DFT results

Within MACE-MPA-0 (machine-learned potential), Mo2C (space group P-3m1) is found to have a cell volume per atom of 12.4 Å3/atom.
Ni3RuSi2 (space group P4mm, No. 99) was studied in mBEEF, where its cell volume per atom equals 11.4 Å3/atom.
ordered Ga0.25Al0.75N (space group P-43m, No. 215) (-0.75% biaxial strain in the (001) plane) was studied in vdW-DF2, where its cell volume per atom equals 11.2 Å3/atom.
RaB2H6 (space group R3m) was studied in r2SCAN+SOC, where its cell volume per atom equals 11.9 Å3/atom.
Fr2KLuI6 (space group Fm-3m) was studied in r²SCAN, where its cell volume per atom equals 50.0 Å3/atom.
Ru3Ti (space group Pm-3m, No. 221) was studied in WC, where its cell volume per atom equals 14.0 Å3/atom.
Within GGA-PBEsol, TaH (space group Cccm) is found to have a cell volume per atom of 10.1 Å3/atom.
Within r²SCAN, AlInN4Sc2 (space group P2/m, No. 10) (+3.6% uniaxial strain along [100]) is found to have a cell volume per atom of 11.2 Å3/atom.
Within HSE, Ba2GeO4 (space group I4/mmm) is found to have a cell volume per atom of 14.8 Å3/atom.
AgPS (space group Pnma, No. 62) (at 4.5 GPa) was studied in HSE, where its cell volume per atom equals 19.6 Å3/atom.
Within SevenNet-l3i5+D3(BJ) (machine-learned potential), Cd3Hg2MgS6 (space group P3m1, No. 156) (+1.6% uniaxial strain along [11-20]) is found to have a cell volume per atom of 25.1 Å3/atom.
Within HSE, Au3NbS2SeTe (space group Cm, No. 8) is found to have a cell volume per atom of 27.8 Å3/atom.
Co3Ru2 (space group C2/m, No. 12) was studied in r²SCAN (remark: doubtful), where its cell volume per atom equals 12.2 Å3/atom.
Within GAM, AgAlHfPd (space group F-43m, No. 216) is found to have a cell volume per atom of 17.4 Å3/atom.
Within r²SCAN, Ge2Si2TaTi (space group C2/m, No. 12) is found to have a cell volume per atom of 15.2 Å3/atom.
Within GGA-PBEsol, AlCo2Ni (space group P4/mmm, No. 123) (-1% uniaxial strain along [110]) is found to have a cell volume per atom of 10.9 Å3/atom.
In the lab, unstrained RuB2 (Pmmn) shows a volume of 8.97 Å³/atom (diffraction). Within r2SCAN+SOC, ReB2-type ruthenium diboride (+1% uniaxial strain along [0001]) is found to have a cell volume per atom of 8.9 Å3/atom.
AgLa2Sr (space group P4mm, No. 99) was studied in r²SCAN, where its cell volume per atom equals 35.2 Å3/atom.
Within GGA-PBEsol, MnO8Sn2Ti (space group Immm, No. 71) is found to have a cell volume per atom of 11.0 Å3/atom.
KSe2Y (space group C2/m, No. 12) was studied in PET-OMat-S (machine-learned potential), where its cell volume per atom equals 30.0 Å3/atom.
Mo2PtRh (space group Pmm2, No. 25) was studied in DFT-LDA, where its cell volume per atom equals 14.4 Å3/atom.
Within r2SCAN+rVV10, Ag2MgO4Si (space group I-42m, No. 121) is found to have a cell volume per atom of 12.7 Å3/atom.
Within PET-MAD-S 1.6 (machine-learned potential), AsBe2Na2Sb (space group P-6m2, No. 187) (1 + 1 superlattice) is found to have a cell volume per atom of 20.9 Å3/atom.
Within GGA-PBEsol, Hf2GaC (space group R-3m) (-1.5% uniaxial strain along [11-20]) is found to have a cell volume per atom of 15.7 Å3/atom.